PBEsol predicts that MgMn4O8 (R-3m) (spins ferromagnetic) has a lattice constant a of 5.591 Å, a length of lattice vector c of 14.91 Å, a volumetric mass density of 4.592 g cm⁻³ and a mean NN distance of 1.923 Å.
PBE gives L10 IrMn (P4/mmm) (+1.2% (110) biaxial strain) a lattice constant a of 2.714 Å, a length of lattice vector c of 3.654 Å, a volumetric mass density of 15.25 g cm⁻³, a mean NN distance of 2.635 Å, a shortest bond length from Mn to its first coordination sphere of 2.635 Å and a maximum distance from Mn to its first-shell neighbors of 2.714 Å. In experiments on unstrained IrMn (P4/mmm), a = 2.726, c = 3.643 Å (diffraction).
PBE predicts that Sc4InN5 (R-3m) (-1% (0001) biaxial strain) has a lattice constant a of 3.198 Å, a length of lattice vector c of 39.46 Å, a volumetric mass density of 5.197 g cm⁻³, a mean NN distance of 2.256 Å, a shortest bond length from In to its first coordination sphere of 2.317 Å and a maximum distance from In to its first-shell neighbors of 2.317 Å.
PBE gives α-Si3N4 (uniaxially strained by +1.2% along [0001]) a lattice constant a of 7.788 Å, a length of lattice vector c of 5.728 Å, a volumetric mass density of 3.097 g cm⁻³, a mean NN distance of 1.743 Å, a shortest bond length from Si to its first coordination sphere of 1.740 Å and a maximum distance from Si to its first-shell neighbors of 1.768 Å. In experiments on unstrained Si3N4 (trigonal, P31c), the density is 3.17 g/cm³. In experiments on unstrained Si3N4 (α, P31c), a = 7.748, c = 5.618 Å (298 K).
PBEsol predicts that an atomically thin sheet of MoTe2 has a lattice constant a of 3.490 Å, a mean NN distance of 2.706 Å and a thickness t measured between outermost atomic centres of 3.611 Å.
PBE+D3(BJ) gives AuCu3O8 (Amm2) (pressurized to 4 GPa) a lattice constant a of 8.810 Å, a unit-cell parameter b of 2.906 Å, a length of lattice vector c of 9.586 Å, a volumetric mass density of 6.977 g cm⁻³, a mean NN distance of 1.918 Å and a shortest bond length from O to its first coordination sphere of 1.882 Å.
PBE+D3(BJ) gives In2GaSeS3 (P3m1) (pressurized to 4.5 GPa) a lattice constant a of 3.826 Å, a length of lattice vector c of 12.41 Å, a volumetric mass density of 5.011 g cm⁻³, a mean NN distance of 2.441 Å, a shortest bond length from In to its first coordination sphere of 2.492 Å and a maximum distance from In to its first-shell neighbors of 2.736 Å.
PBE+D3(BJ) predicts that TaS2 (R-3m) has a lattice constant a of 3.328 Å, a length of lattice vector c of 17.83 Å, a volumetric mass density of 7.136 g cm⁻³ and a mean NN distance of 2.466 Å. Experiment gives TaS2 (phase not stated) a density of 6.86 g/cm³.
PBEsol predicts that In2GaAl2N5 (R3m) (+2.4% biaxial strain in the (0001) plane) has a lattice constant a of 3.355 Å, a length of lattice vector c of 40.12 Å, a volumetric mass density of 5.391 g cm⁻³, a mean NN distance of 1.958 Å, a shortest bond length from Al to its first coordination sphere of 1.867 Å and a maximum distance from Al to its first-shell neighbors of 2.009 Å.
PBEsol predicts that CuAu-type CuInSe2 (pressurized to 0.5 GPa) has a lattice constant a of 4.091 Å, a length of lattice vector c of 5.726 Å, a volumetric mass density of 5.827 g cm⁻³, a mean NN distance of 2.447 Å, a shortest bond length from In to its first coordination sphere of 2.611 Å and a maximum distance from In to its first-shell neighbors of 2.611 Å. As measured, CuInSe2 (chalcopyrite, I-42d) at ambient pressure has a density of 5.77 g/cm³.
r2SCAN predicts that 2H-SiC (P63mc) (uniaxially strained by -1.5% along [0001]) has a lattice constant a of 3.078 Å, a length of lattice vector c of 4.971 Å, a volumetric mass density of 3.264 g cm⁻³, a mean NN distance of 1.877 Å, a shortest bond length from Si to its first coordination sphere of 1.877 Å and a maximum distance from Si to its first-shell neighbors of 1.879 Å. Experiment gives unstrained SiC (2H (wurtzite), P63mc) a = 3.08, c = 5.05 Å. Experiment gives unstrained SiC (2H wurtzite, P63mc) a density of 3.2 g/cm³ (single crystal, X-ray density, X-ray diffraction).
PBE gives Dy3Ni3P4 (I-43d) a lattice constant a of 8.796 Å.